Calculations on hexagonal LiO (lithium peroxide) [P-62m] with BEEF-vdW yield an average volume per atom of 8.4 Å^3/atom. Experimentally, LiO (P63/mmc) has a volume of 8.47 Å³/atom (diffraction). Calculations on orthorhombic Pt2La2O3N [Fmmm] with r2SCAN meta-GGA yield an average volume per atom of 14.6 Å^3/atom. With DFT (PBEsol), we obtain for trigonal CrAu2O2 [P-3m1] ((0001) in-plane biaxial strain of -1%) (remark: without LO-TO splitting) an ω_max(Γ) of 545 cm⁻¹. With DFT (PBEsol), we obtain for tetragonal Ag2Lu2Sr3O5Se2 [I4/mmm] (remark: doubtful) a direction-averaged optical dielectric constant of 6.011 and a directionally averaged long-wavelength refractive index of 2.452. Calculations on KGeH3 [R3m] with DFT (PBEsol) yield a C44 of 7.16 GPa. With DFT (PBEsol), we obtain for Mo2WRu3Ni6 [C2/m] a density of electronic states g(E) within roughly 0.4 eV on either side of the Fermi level of 0.887 states/eV per atom, an isotropic shear modulus μ (Hill approximation) of 132.5 GPa, a Young's modulus (Voigt–Reuss–Hill average) of 343.9 GPa, a largest normal-mode wavenumber at the simulation cell's Brillouin-zone center of 259.8 cm⁻¹, an energy relative to the composition-weighted average of WRuNi2 and MoRuNi2 in their P4/mmm forms of -0.516 meV per atom and a Poisson's ratio (Voigt–Reuss–Hill average) of 0.298. With DFT (PBEsol), we obtain for tetragonal Al5CoLa [P4/mmm] (at a pressure of 3 GPa) (remark: without LO-TO splitting) an ω_max(Γ) of 388 cm⁻¹. With DFT (PBEsol), we obtain for hafnon (hafnium silicate) (at a pressure of 15 GPa) (remark: without LO-TO splitting) an ω_max(Γ) of 1098 cm⁻¹. When HfSiO4 (I41/amd) at ambient pressure is measured, the highest zone-centre phonon is 1018 cm⁻¹ (Raman spectroscopy). With PET-OMAD-S (machine-learned potential), we obtain for monoclinic YSc2N3 [P21/m] an isotropic shear modulus μ (Hill approximation) of 141.2 GPa, a Young's modulus (Voigt–Reuss–Hill average) of 338.2 GPa, a Poisson's ratio (Voigt–Reuss–Hill average) of 0.197, a longitudinal wave speed c_L in a polycrystal of 8.645 km s⁻¹, an aggregate shear-wave velocity V_S of 5.308 km s⁻¹ and a Debye temperature from elastic constants of 757.8 K. With r2SCAN meta-GGA, we obtain for D022 Ni3Ta [I4/mmm] ((001) in-plane biaxial strain of -3.6%) a density of electronic states g(E) within roughly 0.2 eV on either side of the Fermi level of 0.371 states/eV per atom, an average v_F of 4.572 10⁵ m/s, an energy relative to the unstrained structure of 40.86 meV per atom and a half-trace of the in-plane stress tensor (compression negative) of -15.90 GPa. Calculations on ScWO4 [Cmmm] with r2SCAN meta-GGA (remark: without LO-TO splitting) yield an ω_max(Γ) of 838 cm⁻¹. Calculations on tetragonal CuCo4Nb3 [I4/mmm] with DFT (PBEsol) yield a density of electronic states g(E) within roughly 0.2 eV on either side of the Fermi level of 0.799 states/eV per atom, an isotropic shear modulus μ (Hill approximation) of 81.89 GPa, a Young's modulus (Voigt–Reuss–Hill average) of 219.5 GPa, a C11 of 291.3 GPa, a C12 of 189.6 GPa and a C13 of 196.7 GPa. With DFT (PBEsol), we obtain for tetragonal Au2MgCaBa [I-4m2] an average volume per atom of 27.1 Å^3/atom. Calculations on tetragonal CuSrO2 (+1.2% [110] uniaxial strain) with LAK yield a density of electronic states g(E) within roughly 0.2 eV on either side of the Fermi level of 0.184 states/eV per atom, an average v_F of 6.639 10⁵ m/s, an energy relative to the unstrained structure of 1.303 meV per atom and a uniaxial stress (tension positive) of 3.072 GPa. With HSE06 hybrid DFT, we obtain for monoclinic ordered In0.5Ga0.5Sb [P2/m] a density of electronic states g(E) within roughly 0.2 eV on either side of the Fermi level of 0.398 states/eV per atom and an average v_F of 9.684 10⁵ m/s. Calculations on ScGa3Al2 [P-3m1] with DFT (PBEsol) (remark: without LO-TO splitting) yield an ω_max(Γ) of 277 cm⁻¹.